According to r²SCAN+U, CuNi9O10 [P-1, #2] has a maximum on-site magnetic moment of 1.66 μB and a magnetisation μ_0M of 0.06 T. At the PBEsol level, Li5Ba4B30 [P4/m, #83] (remark: the magnetic order is undecided) shows a net magnetic moment μ of 0.00 Bohr magnetons per atom. According to r2SCAN, a (210) slab of Co2Rh [Pnma, #62] has a surface energy σ of 2.27 J/m^2. At the r2SCAN level, Ba6Ni3O11 [Immm, #71] shows a rigidity modulus of 43 GPa and a Young's modulus E of 113 GPa. At the G0W0 with spin-orbit coupling level, PbF2 [P42/mnm, #136] shows a calculated E_g of 5.77 eV. When PbF2 (CaF2 type, Fm-3m) is measured, the band gap is 5.0 eV (approximate). At the r²SCAN+U level, Sr3MnO5 [P4/nmm] shows an E_f of -2.80 eV/atom. At the r2SCAN level, Ga2Ge3N4 [P21, #4] shows an E_f of -0.27 eV/atom. At the r²SCAN+rVV10 level, CuGe2Sb2 [P3] shows a mass per unit volume of 6.28 g/cc, a decomposition energy ΔE_d (compound minus competing phases) of 49 meV per atom, a cohesive energy (E_coh) of 3.52 eV/atom and a total DOS at the Fermi energy of 0.15 per eV per atom. At the r2SCAN level, a (10-11) slab of Mn3Al [P63/mmc, #194] shows a surface energy σ of 1.86 J/m^2. At the r2SCAN level, RbTi2As2 [I4/mmm, #139] shows an E_f of -0.83 eV/atom. At the r²SCAN+rVV10 level, HfF4 [I4/mmm] shows a volume of 12.9 Å3/atom. Experimentally, HfF4 (C2/c) has a volume of 11.89 Å³/atom (diffraction). At the r²SCAN, Reuss's bound at 300 K level, HfTi4As3 [Pnma] shows a Reuss bulk modulus K_R at room temperature (r2SCAN) of 138.6 GPa. According to r²SCAN+rVV10, a (100) slab of CsNa2SbSe4 [I-42m, #121] has an ionization potential of 5.88 eV. At the HSE06 level, Zn4CoMnGe3Te9 [Cm, #8] shows a maximum on-site magnetic moment of 4.45 μB, a magnetisation μ_0M of 0.00 T and an energetic preference for ferromagnetism over the lowest-lying alternative ordering of -42 meV per magnetic atom. According to r2SCAN, Sr2ZnSiS5 [Pnma, #62] has a net magnetic moment μ of 0.00 Bohr magnetons per atom. At the r2SCAN level, NbRh2Pd [R-3m, #166] shows a volume of 14.8 Å3/atom. According to a study of an altermagnet's splitting in HSE06 (with r²SCAN+rVV10's k-mesh correction), Mn5TeCl9 [P21/c] (remark: from a coarse k-mesh) has an average altermagnetic splitting ⟨ΔE⟩ from HSE06 of 0.083 eV. At the r²SCAN+rVV10 level, MnS2 [P-3m1, #164] shows a K_0 of 37 GPa. Measurements on MnS2 (hauerite, Pa-3) find a bulk modulus of 76 GPa (static compression). At the r2SCAN level, GaHfN2 [Cm, #8] shows a net magnetic moment μ of 0.00 Bohr magnetons per atom. At the PBEsol level, HfTi4Cu8Al3 [Pm-3m, #221] shows a net magnetic moment μ of 0.09 Bohr magnetons per atom. At the PBEsol, at 300 K with vibrations level, Sc2WCoOs4B2 [P4/mbm, #127] shows a finite-temperature volume V at room temperature (DFT-PBEsol, vibrations included) of 13.04 Å3/atom. At the G0W0@r²SCAN, with r²SCAN's spin-orbit correction level, Zn2SnSe4 [I-42m] (light: 520, lifetime: 1, gap: G0W0, bands: semilocal) shows a calculated absorber band gap in the cell of 2.27 eV. According to r2SCAN, the (0001) surface of NbCr2GaC2 [P63/mmc] has a surface energy σ of 1.93 J/m^2. According to r2SCAN, orthorhombic LaFeO3 [Pnma] has a K_0 of 175 GPa. As measured, LaFeO3 (Pnma) has a bulk modulus of 170 GPa (powder, 290 K, high-pressure neutron diffraction to 5.5 GPa). At the r²SCAN+U level, Mg9V16O25 [C2/m, #12] shows a mass per unit volume of 4.86 g/cc and a decomposition energy ΔE_d (compound minus competing phases) of 11 meV per atom. According to r2SCAN, Rh40Be19Si21 [I4/m, #87] has a volume of 11.6 Å3/atom. At the r²SCAN+U level, Ni2Hf2Ti3O12 [Pc] shows a volume of 11.0 Å3/atom. According to r²SCAN+rVV10, TiGeNbTe4 [P21/c] has a mass per unit volume of 6.50 g/cc, a decomposition energy ΔE_d (compound minus competing phases) of 42 meV per atom and a cohesive energy (E_coh) of 4.27 eV/atom. At the r2SCAN level, H2Si2O3 [P321] shows an E_f of -1.92 eV/atom. According to r²SCAN+rVV10, a (114) slab of HgGeSb2 [I-42d, #122] (remark: perhaps lowered by a distortion) has a surface energy σ of 0.56 J/m^2. At the r²SCAN+U level, TiRu2O6 [Pnnm, #58] shows a volume of 10.6 Å3/atom. At the the learned potential PET-MAD, at its own relaxed structure and not DFT's level, Ca3Sc [Pbcm, #57] shows a MLIP-relaxed volume of 38.52 Å3/atom, a formation energy ΔE_f with structures relaxed and evaluated by a machine-learned interatomic potential of 0.019 eV/atom and an energy relative to competing phases from a machine-learning potential at its own optimized geometries of 19 meV per atom.